First-principles data

Crystal	Space group	Case	Theory	Remark	Result	experiment
hexagonal Rb2Te	P63/mmc	P = 6 GPa	LDA	-	ΔV/V -18.65 %	-
luzonite Ga3AlAs4	-	-1.2% (001) biaxial strain	RPBE+D4	-	average volume per atom 22.0 Å3/atom	-
monoclinic ZrTa3WC5	Cm	+0.75% (010) biaxial strain	MACE-MPA-0 (machine-learned potential)	-	strain energy 2.649 meV per atom; mean in-plane stress σ∥ (positive = tensile) 4.943 GPa	-
Ga4Al2Sb2PN3	Pm	-	r2SCAN	-	average DOS within approximately ±0.4 eV of the Fermi level 0.206 states/eV per atom	-
NbMo2	P-3m1	-	PBE	-	lattice parameter a 4.519 Å; cell length c 2.793 Å; crystallographic density Dx 9.575 g/cc; ⟨dNN⟩ 2.765 Å; min. Mo–1NN distance 2.760 Å; longest center-to-vertex distance in the Mo coordination polyhedron 2.793 Å	-
TaMo	R-3m	-	PBEsol	-	average volume per atom 16.3 Å3/atom	-
orthorhombic AuHO	Aem2	(100) in-plane biaxial strain of -2.4%, no out-of-plane cell relaxation	PBE+D3(BJ)	-	⟨dNN⟩ 1.363 Å; min. H–1NN distance 0.989 Å; longest center-to-vertex distance in the H coordination polyhedron 0.989 Å	-
AlN	F-43m	+1.5% uniaxial strain along [111], other dimensions held	B3PW91	-	theoretical VBM–CBM gap 4.90 eV	unstrained AlN (zincblende, F-43m): band gap = 5.34 eV
orthorhombic YScAlN3	Imm2	-	MACE-MPA-0 (machine-learned potential)	-	average volume per atom 11.7 Å3/atom	-
tetragonal IrCuAl2	P4/mmm	-	PBEsol	-	crystallographic density Dx 9.724 g/cc; ⟨dNN⟩ 2.580 Å; lattice parameter a 4.236 Å; cell length c 2.947 Å; ⟨d⟩ from the Ir site to its 8 NNs 2.580 Å	-
Pb2ZrSnO6	P4/mmm	-	PBE	doubtful: it includes the strain energy of another functional's geometry	formation enthalpy -1.84 eV atom⁻¹	-
monoclinic Sc2GaAl3N6	Cm	-2% (100) biaxial strain	PBE	-	reciprocal of the direction-averaged inverse hole effective mass 0.388 m₀; strain energy 13.27 meV per atom; mean in-plane stress σ∥ (positive = tensile) -10.96 GPa	-
orthorhombic GeSi5	Imm2	-	GW (G0W0 from PBEsol)	-	theoretical VBM–CBM gap 1.00 eV	-
monoclinic CdZn3Se4	Pm	-	HSE06	-	theoretical direct band gap 2.184 eV	CdZn3Se4 (alloy, F-43m): band gap = 2.46 eV (film, 15 K, photoluminescence)
rhombohedral In2Ga2SSe3	R3m	-0.8% (0001) biaxial strain	PET-OMAD-S+D3(BJ) (machine-learned potential)	-	strain energy 0.967 meV per atom; mean in-plane stress σ∥ (positive = tensile) -0.815 GPa	-
HP3-SiS2	-	uniaxial strain ε = -1.5% along [100]	HSEsol	-	theoretical direct band gap 3.962 eV	-